Relaxed structures from a DFT study of Er on Ti's site in Pb2ZrTiO6 (R3m)

They can include metastable forms and reference structures, such as a clean host or a free molecule. Learned potentials proposed many of the starting structures, and made any amorphous part.

A periodic cell (ErO36Pb12Ti5Zr6, charge +1), relaxed in DD-RSH-CAM with forces of up to 0.19 eV/Å left:
60
Lattice="5.7339 -6.621 -4.7477 -2.867 8.2762 -4.7477 5.7339 6.621 4.7477" pbc="T T T"
O 4.24 2.474 -7.836
Er 2.985 1.722 -6.191
O 7.081 5.692 -5.335
O 4.286 5.821 -5.262
O 5.801 -1.768 -5.202
O 4.372 0.484 -5.208
O 2.546 3.56 -5.247
O 1.39 5.978 -5.174
Pb 0.116 3.3 -4.781
Pb 5.852 3.554 -4.781
Pb 3.073 -1.583 -4.73
Pb 2.841 8.209 -4.741
Zr 8.62 4.924 -3.948
Zr 2.866 4.983 -3.855
Zr 5.809 0.097 -3.806
O 7.46 7.944 -3.268
O 8.279 6.781 -3.019
O 7.028 4.086 -2.901
O 1.57 9.089 -2.855
O 4.278 -0.964 -2.827
O 7.226 -0.969 -2.816
O 5.663 1.749 -2.771
O 4.334 4.073 -2.842
O 1.239 4.182 -2.828
O 2.784 6.756 -2.812
O 4.356 8.974 -2.801
Pb 5.92 -3.053 -2.487
Pb 8.89 1.74 -2.545
Pb 3.044 1.693 -2.387
Pb 0.203 6.538 -2.373
Pb 5.542 6.681 -2.408
Ti 2.944 -1.676 -1.485
Ti 8.627 -1.56 -1.476
Ti 0.052 3.354 -1.465
Ti 5.716 3.381 -1.527
Ti 2.86 8.292 -1.46
O 2.875 0.039 -0.658
O 1.438 2.434 -0.654
O 8.523 0.022 -0.587
O 4.277 2.51 -0.605
O 6.887 7.492 -0.554
O 4.283 12.435 -0.554
O 10.078 2.395 -0.495
O 7.104 2.561 -0.47
O 5.605 4.927 -0.518
O 4.142 7.423 -0.475
O 1.418 7.463 -0.539
O 2.803 9.927 -0.501
Pb 0.31 0.215 -0.372
Pb 2.925 4.98 0.014
Zr 8.422 1.765 0.702
Zr 2.97 1.695 0.885
Zr 5.77 6.609 0.854
O 2.811 3.404 1.869
O 4.188 5.736 1.933
O 7.224 5.679 1.872
O 5.577 8.377 1.884
O 8.657 3.305 1.968
O 4.245 10.773 2.023
Pb 5.812 3.478 2.315

A periodic cell (ErO36Pb12Ti5Zr6, net moment 1 μB), relaxed in DD-RSH-CAM with forces of up to 0.14 eV/Å left:
60
Lattice="5.7339 -6.621 -4.7477 -2.867 8.2762 -4.7477 5.7339 6.621 4.7477" pbc="T T T"
O 4.023 2.732 -7.847
Er 2.946 1.662 -6.245
O 4.706 0.711 -5.447
O 7.147 5.795 -5.371
O 4.313 5.788 -5.324
O 1.39 5.991 -5.263
O 5.805 -1.748 -5.217
O 2.602 3.55 -5.212
Pb 5.967 3.293 -4.767
Pb 0.151 3.487 -4.757
Pb 2.793 8.272 -4.741
Zr 8.685 4.915 -3.88
Zr 3.041 5.019 -3.87
Zr 5.719 -0.071 -3.83
O 8.518 6.674 -3.051
O 4.133 -0.812 -2.877
O 5.925 1.721 -2.928
O 0.174 1.835 -2.891
O 7.05 4.144 -2.899
O 1.254 4.46 -2.864
O 2.935 6.775 -2.867
O 1.279 8.805 -2.872
O 6.985 8.909 -2.913
O 4.053 9.17 -2.888
O 7.248 -0.939 -2.848
O 4.36 4.003 -2.823
Pb 5.954 6.639 -2.456
Pb 5.81 -3.277 -2.44
Pb 2.794 1.637 -2.382
Pb 8.41 1.625 -2.428
Pb 0.417 6.546 -2.273
Ti 2.876 -1.646 -1.483
Ti 8.611 -1.626 -1.511
Ti 5.686 3.337 -1.489
Ti 3.001 8.275 -1.487
Ti -0.077 3.292 -1.45
O 2.721 0.043 -0.657
O 1.535 2.583 -0.707
O 8.518 -0.002 -0.592
O 4.355 2.357 -0.596
O 7.204 2.529 -0.625
O 1.632 7.266 -0.558
O 4.376 7.547 -0.571
O 4.317 12.328 -0.581
O 10.126 2.407 -0.487
O 5.654 4.852 -0.504
O 7.107 7.147 -0.51
O 2.697 9.869 -0.537
Pb 11.363 0.022 -0.053
Pb 2.844 4.932 -0.008
Pb 8.452 4.971 0.032
Zr 2.851 1.664 0.829
Zr 8.511 1.687 0.878
Zr 5.686 6.701 0.897
O 2.861 3.393 1.843
O 8.611 3.412 1.901
O 7.121 5.634 1.878
O 4.18 5.755 1.89
O 4.354 10.661 1.965
Pb 5.731 3.514 2.309

A periodic cell (ErO36Pb12Ti5Zr6, charge -1), relaxed in DD-RSH-CAM with forces of up to 0.15 eV/Å left:
60
Lattice="5.7339 -6.621 -4.7477 -2.867 8.2762 -4.7477 5.7339 6.621 4.7477" pbc="T T T"
O 4.276 2.428 -7.796
Er 2.873 1.658 -6.239
O 7.145 5.743 -5.363
O 5.806 -1.714 -5.285
O 4.526 0.698 -5.275
O 2.85 3.578 -5.283
O 1.41 5.89 -5.281
O 4.305 5.894 -5.283
Pb 2.883 -1.665 -4.687
Pb 0.014 3.334 -4.682
Pb 5.761 3.318 -4.696
Pb 2.877 8.249 -4.714
Zr 8.613 4.928 -3.891
Zr 5.752 0 -3.819
Zr 2.881 4.979 -3.825
O 8.553 6.666 -3.04
O 7.211 9.108 -3.032
O 4.226 -0.902 -2.864
O 7.281 -0.911 -2.86
O 5.77 1.76 -2.875
O 1.341 4.106 -2.866
O 4.4 4.098 -2.865
O 7.075 4.081 -2.888
O 2.864 6.767 -2.862
O 1.509 9.04 -2.875
O 4.212 9.058 -2.868
Pb 5.735 -3.22 -2.354
Pb 2.836 1.648 -2.359
Pb 8.629 1.659 -2.386
Pb 0.097 6.636 -2.344
Pb 5.714 6.575 -2.348
Ti 2.869 -1.651 -1.477
Ti 8.6 -1.643 -1.486
Ti 0.004 3.326 -1.471
Ti 5.732 3.306 -1.486
Ti 2.892 8.258 -1.477
O 2.861 0.018 -0.643
O 8.597 0.028 -0.617
O 4.302 2.444 -0.628
O 1.449 2.471 -0.634
O 7.158 2.506 -0.594
O 10.018 2.525 -0.607
O 5.666 4.9 -0.555
O 1.498 7.416 -0.555
O 2.856 9.92 -0.594
O 4.316 12.368 -0.609
O 6.96 7.298 -0.529
O 4.247 7.423 -0.547
Pb -0.003 0.019 -0.019
Pb 2.851 4.998 0.033
Zr 2.917 1.681 0.866
Zr 8.555 1.675 0.86
Zr 5.719 6.609 0.924
O 2.844 3.401 1.871
O 8.61 3.426 1.859
O 4.184 5.708 1.884
O 7.236 5.713 1.883
O 5.716 8.372 1.875
O 4.399 10.701 1.863
Pb 5.725 3.339 2.358
